DFT results

When monoclinic Na₂CrFeF₆ (C2/m, #12) ((001) biaxial strain, ε = -1%) is calculated with DFT (PBE), the magnetic moment is 0.8 Bohr magnetons per atom.

When gamma′-Fe4C (Pm-3m) (+3% biaxial strain in the (001) plane) is calculated with DFT-LDA, the magnetic moment is 1.6 Bohr magnetons per atom.

When trigonal VHfTaSe₆ (P3m1, #156) (+3% biaxial strain parallel to (0001), zero out-of-plane strain) is calculated with optB88-vdW, the magnetic moment is 0.1 Bohr magnetons per atom.

We ran LAK on tetragonal CoNiAl₂ (P4/mmm, #123) and found that its magnetic moment is 0.3 Bohr magnetons per atom.

We ran DFT-LDA on L12 Co₃Pt (at p = 15 GPa) and found that its magnetic moment is 1.2 Bohr magnetons per atom.

We ran WC on Ta3VC4 (Pm-3m) (on the lattice of Hf3VC4) (remark: doubtful) and found that its magnetic moment is 0.0 Bohr magnetons per atom.

When rhombohedral Li₂MgMn₃O₈ (R-3m, #166) (+2.4% [0001] uniaxial strain, lateral dimensions fixed) is calculated with DFT (PBEsol), the magnetic moment is 0.6 Bohr magnetons per atom. Measurements on Li2MgMn3O8 (P4332) find a net moment of 0.643 μB/atom (roughly, at 1.8 K, by magnetisation measurements, on a polycrystal).

When orthorhombic BaCoOSe (Cmcm, #63) ((001) biaxial strain, ε = +2.4%) is calculated with DFT (PBE), the magnetic moment is 0.7 Bohr magnetons per atom.

When hexagonal MnSe (P6₃/mmc, #194) is calculated with PW91 (remark: not the ground state), the magnetic moment is 2.0 Bohr magnetons per atom.

When monoclinic NiWO₄ (P2/c, #13) (ferromagnetically ordered) is calculated with SCAN, the magnetic moment is 0.3 Bohr magnetons per atom.

We ran DFT (PBEsol) on NaTiNBr (R3m) (+1.5% biaxial strain in the (0001) plane) and found that its magnetic moment is 0.2 Bohr magnetons per atom.

We ran r2SCAN meta-GGA on SrLa2Fe2O7 (I4mm) and found that its magnetic moment is 0.0 Bohr magnetons per atom.

We ran DFT-LDA on monoclinic Mg₄CdNiO₆ (P2/m, #10) and found that its magnetic moment is 0.2 Bohr magnetons per atom.

We ran DFT (PBEsol) on CoPd (P4/mmm) and found that its magnetic moment is 1.1 Bohr magnetons per atom. When CoPd (phase not stated) is measured, the saturation moment per atom is 1.16 μB.

We ran BLYP on trigonal Na₂VF₆ (P-3m1, #164) and found that its magnetic moment is 0.1 Bohr magnetons per atom.

We ran DFT-LDA on orthorhombic Cd₃MnTe₄ (Pmm2, #25) (+4.5% biaxial strain parallel to (001), zero out-of-plane strain) and found that its magnetic moment is 0.0 Bohr magnetons per atom.